Calculated properties

| formula | symmetry | system | functional | remark | highest phonon wavenumber at q = 0 (without LO–TO splitting) [cm-1] | experiment |
|---|---|---|---|---|---|---|
| SnSi$_{3}$Ge$_{4}$ | Amm2 | biaxially strained by -3% in the (001) plane | PBE | without LO-TO splitting | 397 | - |
| SnBi$_{2}$Te$_{4}$ | - | nanosheet, constrained to the GeBi$_{2}$Te$_{4}$ lattice | PBEsol | without LO-TO splitting | 151 | - |
| Cd$_{3}$AsP | Cmme | - | PET-MAD-S 1.6 (machine-learned potential) | without LO-TO splitting | 260 | - |
| cubic cadmium fluoride | - | - | PBEsol | without LO-TO splitting | 304 | highest zone-centre phonon 315 cm⁻¹ (300 K, Raman scattering) |
| wurtzite cadmium selenide | - | -1.5% strain applied along the [11$\bar{2}$0] axis | MACE-MPA-0+D3(BJ) (machine-learned potential) | without LO-TO splitting | 176 | - |
| SnCrO5 | Pm | - | PET-OMAD-S (machine-learned potential) | without LO-TO splitting | 956 | - |
| K2PtH4 | I4/mmm | -1.6% uniaxial strain along [100] | PBEsol | without LO-TO splitting | 2060 | - |
| zinc-blende SiGe | F-43m | - | PBE | without LO-TO splitting | 398 | Si0.5Ge0.5 (diamond-type random alloy, Fd-3m): highest zone-centre phonon 490 cm⁻¹ (film, 300 K, Raman scattering) |
| Ti$_{3}$TaO$_{8}$ | Immm | - | SevenNet-l3i5 (machine-learned potential) | without LO-TO splitting | 719 | - |
| Sc2GaAlO6 | Cm | - | MACE-MPA-0 (machine-learned potential) | without LO-TO splitting | 744 | - |
| CdZnSeTe | P3m1 | - | MACE-MPA-0 (machine-learned potential) | without LO-TO splitting | 182 | - |
| WCu | P4/mmm | biaxially strained by -3% in the (001) plane | PBEsol | without LO-TO splitting | 243 | - |
| B2 BePd | Pm$\bar{3}$m | - | PET-OMat-S (machine-learned potential) | without LO-TO splitting | 361 | - |
| SnSi$_{5}$ | P3m1 | biaxially strained by +1% in the (0001) plane, cell otherwise fixed | PET-MAD-S 1.6 (machine-learned potential) | without LO-TO splitting | 488 | - |
| CSi$_{3}$ | P3m1 | - | GFN1-xTB (tight binding) | without LO-TO splitting | 631 | - |
| InB3N2As2 | R3m | - | PET-OMat-S (machine-learned potential) | without LO-TO splitting | 963 | - |
| wurtzite ZnO | P63mc | +0.5% uniaxial strain along [11-20] | Tersoff (force field) | without LO-TO splitting | 669 | unstrained ZnO (P63mc): highest zone-centre phonon 551.7 cm⁻¹ (single crystal, 10 K, inelastic neutron scattering) |
| FePb2TaO6 | Fm-3m | - | PET-OMat-S (machine-learned potential) | not the ground state; without LO-TO splitting | 810 | - |
| HgTe | F-43m | +0.8% uniaxial strain along [110] | MACE-MPA-0 (machine-learned potential) | without LO-TO splitting | 96 | HgTe (zinc blende, F-43m): highest zone-centre phonon 116 cm⁻¹ (film, 1.5 K, resonant Raman scattering) |
| MoSi2-type Hf2Cu | I4/mmm | +2.4% uniaxial strain along [001] | r²SCAN | without LO-TO splitting | 158 | - |
| GeSi$_{5}$ | Imm2 | +3% strain applied along the [001] axis | CHGNet 0.3.0 (machine-learned potential) | without LO-TO splitting | 383 | - |
| lithium scandium tetrafluoride | R$\bar{3}$m | - | PBE | without LO-TO splitting | 478 | - |
| AgInAsCl | R3m | - | MACE-MPA-0 (machine-learned potential) | without LO-TO splitting | 219 | - |
| SiSn | Pmma | - | PET-MAD-S 1.6 (machine-learned potential) | without LO-TO splitting | 428 | - |